LDA predicts that spinel tritin tetranitride (#227) has an enthalpy of formation of -0.08 eV atom⁻¹.

revPBE+D3 predicts that tetragonal TlSe (I4/mcm) has a v_L of 2.37 km/s, a transverse sound velocity of 1.35 km/s and a Debye characteristic temperature of 146 K. In experiments on it, the Debye temperature is 180 K (tetragonal).

PBEsol gives beta-tripotassium hexafluoroaluminate an enthalpy of formation of -3.18 eV atom⁻¹. As measured, K3AlF6 (I41/a) has a formation enthalpy of -3330 kJ/mol (298 K, thermochemical tables).

optB88-vdW predicts that wurtzite zinc monosulfide has an orientation-averaged shear modulus G of 32.0 GPa, an isotropic modulus of elasticity E of 83.5 GPa, a Poisson coefficient ν in the isotropic approximation of 0.304, an elastic stiffness c11 of 117 GPa, an elastic stiffness c12 of 54.4 GPa and an elastic stiffness c13 of 39.9 GPa. As measured, it has a shear modulus of 33.3 GPa (single crystal), a Young's modulus of 87.3 GPa (single crystal), a Poisson's ratio of 0.31 (single crystal), a C11 of 124 GPa (wurtzite (2H), single crystal, 298 K), a C12 of 59 GPa (single crystal, ultrasonic) and a C13 of 46 GPa (single crystal, ultrasonic).

r2SCAN predicts that marcasite iron ditelluride has a net magnetic moment μ of 0.00 Bohr magnetons per atom.

BEEF-vdW, with its ensemble's spread gives beta-cesium sulphate an enthalpy of formation of -1.90 eV atom⁻¹. Experiment gives Cs2SO4 (Pnma) a formation enthalpy of -349.8 kcal/mol, or -2.167 eV/atom (298 K).

AM05 gives Tl6SI4 (#128) a calculated direct band gap of 1.68 eV. Experiment gives it a band gap of 2.04 eV.

SCAN predicts that matlockite-type bismuth(III) oxybromide has an atomic volume of 21.7 A^3/atom. In experiments on it, the volume is 20.64 Å³/atom (diffraction).

vdW-DF2 gives Zr2Co (I4/mcm) a net magnetic moment μ of 0.00 Bohr magnetons per atom.

RPBE gives tetragonal bismuth(III) oxychloride (#129) (remark: it relaxed far from the starting structure; without LO-TO splitting) a highest Γ-point phonon frequency of 477 cm⁻¹.

revTPSS gives D022 Ni3V a net magnetic moment μ of 0.00 Bohr magnetons per atom.

PBE+D3 gives Nb2Rb3AsSe11 (#9) an atomic volume of 28.4 A^3/atom. In experiments on it, the volume is 29.12 Å³/atom (diffraction).

r2SCAN+D3 gives BaTm2ZnO5 (Pnma) an atomic volume of 13.2 A^3/atom. When it is measured, the volume is 13.57 Å³/atom (diffraction).

HSE06+D3 predicts that ZnCr2O4 (Fd-3m) has an orientation-averaged shear modulus G of 82.4 GPa, an isotropic modulus of elasticity E of 219 GPa, a Poisson coefficient ν in the isotropic approximation of 0.326, an elastic stiffness c11 of 293 GPa, an elastic stiffness c12 of 168 GPa and an elastic stiffness c13 of 168 GPa.

HSE06, corrected for spin-orbit coupling gives YbVO4 (I41/amd) a calculated electronic band gap of 4.27 eV. In the lab, it shows a band gap of 3.79 eV (optical absorption).

HSEsol gives stannic fluoride (SnF4) (#139) a calculated electronic band gap of 5.76 eV.